{"formula": "AlAsSiS", "case": "gallium at the aluminum position in a sheet, substitution level 1/12", "xc": "r²SCAN+D3(BJ)-ATM", "remark": "doubtful", "ionization energy [eV]": 6.00}
{"formula": "Al₂Zr₆P", "sg": "P6̄2m", "xc": "r2SCAN", "density of states within about 0.4 eV of the Fermi level [states/eV per atom]": 0.912, "shear modulus (Hill average) [GPa]": 60.18, "Young's modulus (Hill average) [GPa]": 154.5, "elastic constant C11 [GPa]": 196.3, "elastic constant C12 [GPa]": 58.69, "elastic constant C13 [GPa]": 100.5}
{"formula": "Zn₂SiO₄", "sg": "I4̄2d", "case": "iron at the zinc position, substitution level 1/12", "xc": "r2SCAN", "net spin moment of the cell [μB]": 4, "largest spin moment on one atom [μB]": 3.427}
{"formula": "In₆Y₂La", "sg": "P6/mmm", "case": "neutral yttrium-on-indium antisite defect, 27-atom supercell", "xc": "PBEsol", "density of states within about 0.4 eV of the Fermi level [states/eV per atom]": 0.488}
{"formula": "HfMoN2", "sg": "P312", "xc": "r²SCAN+SOC", "density of states within about 0.4 eV of the Fermi level [states/eV per atom]": 0.317}
{"formula": "LiNbO3-type ZnGeO₃", "case": "rhodium at the germanium position, 12.5% Rh doping", "xc": "DD-PBE0", "remark": "doubtful", "calculated widest gap near the Fermi level [eV]": 2.244}
{"formula": "Sn₂Pd₄ScMg", "sg": "R3̄m", "xc": "HSE06", "density of states within about 0.4 eV of the Fermi level [states/eV per atom]": 0.339}
{"formula": "NbTa₂CrC₄", "sg": "R3m", "case": "hafnium at the niobium position, substitution level 1/4", "xc": "HSE06", "remark": "doubtful: it includes the strain energy of another functional's geometry", "substitution energy [eV]": -0.81}
{"formula": "Al₄CuCo₃", "sg": "P2/m", "case": "(110) slab, film thickness 11.5 Å", "xc": "HSE06", "calculated band gap [eV]": 0.00}
{"formula": "MgZnO2", "sg": "Pmma", "case": "(100) surface, 19.1 Å film", "xc": "r2SCAN", "electron affinity [eV]": 2.28}
{"formula": "Pt₄Co₃Fe₂", "sg": "C2/m", "case": "(001) slab, film thickness 15.0 Å", "xc": "EV93", "density of states within about 0.2 eV of the Fermi level [states/eV per atom]": 0.865, "spin polarisation near the Fermi level [%]": -59.76, "largest spin moment on one atom [μB]": 3.001}
{"formula": "Sc₃YTe₈", "sg": "C2", "xc": "PBEsol", "density of states within about 0.4 eV of the Fermi level [states/eV per atom]": 0.369, "energy of mixing from ScTe2 and YTe2 in the Immm structure [meV/atom]": 8.065}
{"formula": "FeBi2", "sg": "I4/mcm", "case": "(101) surface, 8.7 Å film", "xc": "HSE12", "calculated band gap [eV]": 0.00}
{"formula": "Pd₇La", "sg": "Fm3̄m", "case": "yttrium at the lanthanum position, substitution level 1/4", "xc": "PBEsol", "density of states within about 0.4 eV of the Fermi level [states/eV per atom]": 1.074}
{"formula": "Mg₆Hg₄S₂TeSe₇", "sg": "Pm", "xc": "HSE06", "calculated band gap [eV]": 0.61}
{"formula": "PtBaGe", "sg": "P2₁3", "xc": "SCAN", "density of states within about 0.4 eV of the Fermi level [states/eV per atom]": 0.274}
{"formula": "Ti₂Ta₃C₅", "sg": "R3̄m", "xc": "PET-OMat-S (machine-learned potential)", "elastic constant C44 [GPa]": 202.2, "Poisson's ratio (Hill average)": 0.238}
{"formula": "SnPb₅Se₆", "sg": "Amm2", "case": "2D form, layer count 2", "xc": "r²SCAN+rVV10", "electron effective mass [electron masses]": 0.14}
{"formula": "MnMgGe", "sg": "P4/nmm", "case": "(100) slab, film thickness 7.7 Å", "xc": "LDA", "magnetic moment [μB per atom]": 0.83}
{"formula": "AlTa₄Si", "sg": "I422", "case": "(100) slab, film thickness 6.2 Å", "xc": "LDA", "remark": "doubtful: it includes the strain energy of another functional's geometry", "surface energy [J/m²]": 3.34}
{"formula": "Au3Ag7Al", "sg": "P3", "case": "neutral Au vacancy, 33-atom cell", "xc": "AM05", "density of states within about 0.4 eV of the Fermi level [states/eV per atom]": 0.287}
{"formula": "Hf₁₀Ge₇", "sg": "P3̄1m", "xc": "r²SCAN+rVV10", "density of states within about 0.4 eV of the Fermi level [states/eV per atom]": 0.502}
{"formula": "TcCa₂LiH₆", "sg": "Fm3̄m", "case": "molybdenum at the technetium position, substitution level 1/4", "xc": "HSE06", "calculated gap between filled and empty levels [eV]": 1.367, "net spin moment of the cell [μB]": 1, "largest spin moment on one atom [μB]": 0.757}
{"formula": "Sb₂CrS₆", "sg": "P1̄", "case": "phosphorus at the sulfur position (next to 1 Cr and 2 Sb), substitution level 1/24", "xc": "r²SCAN+rVV10", "remark": "doubtful: the average over energy may be far from the value at the Fermi level itself, and can even change the other way", "spin polarisation near the Fermi level [%]": -14.88}
{"formula": "filled skutterudite Pt₄LaGe₁₂", "case": "neutral germanium interstitial, 34-atom supercell", "xc": "HSE06", "density of states within about 0.4 eV of the Fermi level [states/eV per atom]": 0.301}
{"formula": "Rh₆HfGe₃P", "sg": "P6̄m2", "xc": "r²SCAN+rVV10", "density of states within about 0.4 eV of the Fermi level [states/eV per atom]": 0.445}
{"formula": "Ca2CrN3", "sg": "P-1", "case": "(100) surface, 9.4 Å film", "xc": "HSE06", "electron affinity [eV]": 1.35}
{"formula": "MoTa₂N₃", "sg": "Pmc2₁", "case": "(010) slab, film thickness 8.9 Å", "xc": "HISS", "density of states within about 0.2 eV of the Fermi level [states/eV per atom]": 0.437}
{"formula": "4H-Ge", "lab value": "Ge (Fd-3m): volume = 22.64 Å³/atom (298 K, diffraction)", "xc": "r2SCAN", "volume [Å³ per atom]": 22.9}
{"formula": "tetragonal MgBa₂Si₂O₇", "lab value": "MgBa2Si2O7 (phase not stated): band gap = 7.44 eV (approximate, host of Eu-doped phosphor, photoluminescence excitation)", "xc": "r²SCAN0", "calculated widest gap near the Fermi level [eV]": 7.301, "calculated gap between filled and empty levels [eV]": 7.301}
{"formula": "PtGaAl4", "sg": "I41/amd", "case": "(110) surface, 10.5 Å film", "xc": "PBEsol", "surface energy [J/m²]": 1.34}
{"formula": "Ir₂Fe", "sg": "C2/m", "case": "(001) slab, film thickness 12.1 Å", "xc": "HSE06", "remark": "not the ground state", "magnetic moment [μB per atom]": 1.31}